First-principles data

Compound & Space group & Method & Remark & Theoretical energy band gap [eV] & experimental value \\
\hline
Zn3In2Te6 & C2 & HSE & - & 1.57 & - \\
ZnBeTe$_{2}$ & I-42d & HSE & - & 2.77 & - \\
NaSrZrSbO$_{6}$ & F-43m & HSE & - & 5.44 & - \\
Ni$_{14}$GaSn & P4/mmm & r²SCAN & - & 0.00 & - \\
HgIn$_{2}$GeAs$_{4}$ & I-42m & HSE & - & 0.00 & - \\
Mg2ZnO3 & Cmc21 & HSE & - & 4.30 & - \\
Mg$_{2}$InN & Pmmn & HSE & - & 0.00 & - \\
Cu$_{2}$GaAlSe$_{2}$S$_{2}$ & C2 & HSE & - & 2.19 & - \\
K$_{4}$MgMo$_{3}$O$_{12}$ & P-1 & HSE & - & 5.87 & - \\
NdSb$_{3}$Te$_{6}$ & P2$_{1}$/m & HSE06+D3 & 4f levels left out & 0.65 & - \\
BiScO$_{4}$ & I4$_{1}$md & HSE & - & 1.52 & - \\
polar Dion–Jacobson phase CsNdNb$_{2}$O$_{7}$ & - & HSEsol & 4f levels left out & 4.07 & CsNdNb2O7 (phase not stated): band gap = 3.64 eV (powder) \\
betaII-Li$_{3}$VO$_{4}$ & - & r²SCAN & - & 4.44 & optical gap = 3.87 eV (single crystal, UV-visible transmission edge) \\
pyrite-type GeN$_{2}$ & - & DD-RSH-CAM with spin-orbit coupling & - & 3.99 & - \\
In$_{3}$Te$_{2}$ & P-3m1 & r2SCAN+rVV10 & - & 0.00 & - \\
CaLaCoNbO$_{6}$ & Pc & HSE & - & 3.78 & - \\